1. ReWMo₂O₁₂ (No. 107): PBE (remark: doubtful: it includes the strain energy of another functional's geometry) formation energy per atom -1.9 eV atom⁻¹
2. Al₂Ga₄P₃As₃ (No. 1): PBEsol formation energy per atom -0.4 eV atom⁻¹
3. Li₄TaBiNb₂O₁₂ (No. 5): PBE (remark: doubtful: it includes the strain energy of another functional's geometry) formation energy per atom -2.2 eV atom⁻¹
4. ordered NbAs₀.₅P₀.₅ (No. 44): SCAN (remark: doubtful: it includes the strain energy of another functional's geometry) formation energy per atom -0.9 eV atom⁻¹
5. marcasite-type osmium diantimonide: MS2 (remark: doubtful: it includes the strain energy of another functional's geometry) formation energy per atom -0.1 eV atom⁻¹ [measured: formation enthalpy -22.2 kJ/mol (powder, high-temperature direct synthesis calorimetry)]
6. Zr₃CN₂ (No. 71): LDA formation energy per atom -2.0 eV atom⁻¹
7. hafnium silicon selenide (HfSiSe) (No. 129): PET-OMat-S (machine-learned potential) formation energy per atom -1.0 eV atom⁻¹
8. ordered Mg₀.₅Zn₀.₅O (No. 123): LDA formation energy per atom -2.4 eV atom⁻¹
9. indium monoselenide (InSe) (No. 58): PBEsol+D3(BJ) (remark: doubtful: it includes the strain energy of another functional's geometry) formation energy per atom -0.4 eV atom⁻¹ [measured: InSe (phase not stated): formation enthalpy -118 kJ/mol (298.15 K)]
10. Sr₂HfTiO₆ (No. 123): SevenNet-0+D3(BJ) (machine-learned potential) formation energy per atom -3.4 eV atom⁻¹
11. Ge₂Sb₄SeTe₇ (No. 8): SevenNet-0 (machine-learned potential) (remark: doubtful: it includes the strain energy of another functional's geometry) formation energy per atom -0.2 eV atom⁻¹
12. GaAlSb2 (P3m1): r2SCAN (remark: doubtful: it includes the strain energy of another functional's geometry) formation energy per atom -0.2 eV atom⁻¹
13. Mg4Zn3O7 (C2/m): SevenNet-l3i5 (machine-learned potential) formation energy per atom -2.1 eV atom⁻¹
14. ordered TiSi₀.₇₅Ge₀.₂₅ (No. 65): LDA formation energy per atom -0.6 eV atom⁻¹
15. Cd₂ZnS₂Se (No. 44): PBE (remark: doubtful: it includes the strain energy of another functional's geometry) formation energy per atom -0.7 eV atom⁻¹
16. ordered Mg₀.₅Cd₀.₅Se (No. 186): RPBE (remark: doubtful: it includes the strain energy of another functional's geometry) formation energy per atom -0.9 eV atom⁻¹
17. AsP (C2), sheet, 1 layer: PBE+D3(BJ) formation energy per atom 0.2 eV atom⁻¹
18. ordered Si₀.₅Sn₀.₃₇₅Ge₀.₁₂₅ (No. 215): PET-OMat-S (machine-learned potential) formation energy per atom 0.1 eV atom⁻¹
19. SbPO4 (P21/m): r2SCAN (remark: doubtful: it includes the strain energy of another functional's geometry) formation energy per atom -2.1 eV atom⁻¹
20. In3SbAs2 (Cmc21): PBE (remark: doubtful: it includes the strain energy of another functional's geometry) formation energy per atom -0.2 eV atom⁻¹
21. In2Al3Ga3As8 (C2): PET-OMat-S (machine-learned potential) formation energy per atom -0.3 eV atom⁻¹
22. Ga₃Sc₂AlP₆ (No. 157): PBEsol formation energy per atom -0.5 eV atom⁻¹
23. chalcopyrite cadmium germanium arsenide: PBEsol formation energy per atom -0.1 eV atom⁻¹ [measured: formation enthalpy -64.8 kJ/mol]
24. NaCuAs (No. 194): PET-OMat-S (machine-learned potential) formation energy per atom -0.2 eV atom⁻¹
25. V₂CO (No. 166): LDA formation energy per atom -1.4 eV atom⁻¹
26. Nb3AlCN3 (Pmm2): PBEsol (remark: doubtful: it includes the strain energy of another functional's geometry) formation energy per atom -1.0 eV atom⁻¹
27. MgP2SnS6 (C2), sheet, 1 layer: rev-vdW-DF2 formation energy per atom -0.6 eV atom⁻¹
28. CoZn (No. 191): PBE formation energy per atom 0.1 eV atom⁻¹
29. LuVS6 (Pm): PET-OMAD-S (machine-learned potential) (remark: doubtful: it includes the strain energy of another functional's geometry) formation energy per atom -0.9 eV atom⁻¹
30. In₂Al₃P₂As₃ (No. 160): PBE+D3(BJ) (remark: doubtful: it includes the strain energy of another functional's geometry) formation energy per atom -0.3 eV atom⁻¹
31. Ca₂ZnCdO₄ (No. 111): MACE-MPA-0 (machine-learned potential) formation energy per atom -2.1 eV atom⁻¹
32. In₆C₃TeS₂ (No. 8): MACE-MPA-0 (machine-learned potential) formation energy per atom 0.4 eV atom⁻¹